{"compound": "Cs2Li2HfPo4", "space_group": "C222", "method": "r²SCAN+rVV10 shifted to the HSE06 gap", "RI at 589 nm (along a)": 2.61, "b-axis refractive index at 589 nm": 2.62, "c-axis refractive index at 589 nm": 2.56}
{"compound": "BaTiNiAs2", "space_group": "I-4m2", "method": "HSE06 hybrid DFT", "theoretical minimum direct band gap [eV]": 0.42, "theoretical E_gap with SO coupling [eV]": 0.35, "theoretical lowest direct energy gap with spin–orbit effects [eV]": 0.40}
{"compound": "Bi2CoSnO6", "space_group": "P21/c", "system": "119Sn Mössbauer spectrum", "method": "r2SCAN meta-GGA", "chemical isomer shift of tin relative to SnO2 or CaSnO3 [mm/s]": 0.23, "quadrupolar splitting for Sn [mm/s]": -0.16, "Sn-site V_zz [×10²¹ V/m²]": 1.83}
{"compound": "Mg2InSbN4", "space_group": "Pmn21", "system": "antimony-121 Mössbauer spectra", "method": "r2SCAN meta-GGA", "isomer shift at Sb nuclei (InSb standard) [mm/s]": 4.69, "electric quadrupole interaction parameter eQV_zz for antimony [mm/s]": -0.22, "Sb-site V_zz [×10²¹ V/m²]": 0.50, "EFG asymmetry parameter η at the Sb site": 0.55}
{"compound": "LiTl2InCl6", "space_group": "Fm-3m", "method": "HSE06 hybrid DFT", "theoretical band gap [eV]": 4.37}
{"compound": "Sc6Sb2AsSe3", "space_group": "C2/m", "method": "r2SCAN meta-GGA", "magnitude of C_Q(As) [MHz]": 8.59, "highest-frequency As NQR line [MHz]": 4.59}
{"compound": "La3Pd2Ag4", "space_group": "C2/m", "method": "r2SCAN meta-GGA", "R(450 nm) [%]": 42, "R(550 nm) [%]": 45, "R(633 nm) [%]": 53, "R(650 nm) [%]": 55}
{"compound": "BaPt4In6", "space_group": "P-6m2", "method": "r2SCAN meta-GGA", "remark": "metallic, and in good metals electrons carry most of the heat", "B/G": 2.66, "longitudinal sound velocity [km/s]": 3.76, "shear wave velocity [km/s]": 1.88, "mean acoustic wave velocity [km/s]": 2.11, "θ_Debye [K]": 226, "minimum lattice thermal conductivity κ_min [W m⁻¹ K⁻¹]": 0.54}
{"compound": "Sr8Bi2Sb3", "space_group": "Cmmm", "method": "r²SCAN+rVV10", "Fermi-level density of states g(E_F) in the presence of SOC [per eV per atom]": 0.25}
{"compound": "IF3", "space_group": "Pnma", "method": "r²SCAN+rVV10", "theoretical lowest direct energy gap with spin–orbit effects [eV]": 2.61}
{"compound": "MgAu12Zn6", "space_group": "R-3", "method": "r2SCAN meta-GGA", "Bader partial charge averaged over Mg sites [e]": 1.65, "Bader partial charge averaged over Au sites [e]": -0.44, "Bader partial charge averaged over Zn sites [e]": 0.60}
{"compound": "ZnIn2Te4", "space_group": "P-42m", "method": "r²SCAN+rVV10", "nearest-neighbour Zn–Te distance [Å]": 2.66, "nearest-neighbour In–Te distance [Å]": 2.80}
{"compound": "FeAuZn6", "space_group": "P4/mmm", "method": "r2SCAN meta-GGA", "Bader partial charge averaged over Fe sites [e]": 0.12, "Bader partial charge averaged over Au sites [e]": -0.88, "Bader partial charge averaged over Zn sites [e]": 0.13}
{"compound": "Sr3B2N4", "space_group": "Immm", "method": "r²SCAN+SOC", "valence-band spin splitting [meV]": 0.00, "α (VB spin splitting) [eV Å]": 0.00, "conduction-electron spin splitting [meV]": 0.00, "linear spin-splitting coefficient of the conduction band [eV Å]": 0.00}
{"compound": "SrCa7Mn5Ti3O22", "space_group": "P1", "method": "r²SCAN+U", "energy above the hull (EAH) [meV/atom]": 94, "crystal density [g/cc]": 4.22}
{"compound": "BaSe3", "space_group": "P-421m", "method": "HSE06 hybrid DFT", "theoretical minimum direct band gap [eV]": 1.99, "theoretical E_gap with SO coupling [eV]": 1.85, "lab value": "smallest direct gap = 1.7 eV (powder, optical absorption edge), band gap = 1.6 eV (powder, optical absorption edge)"}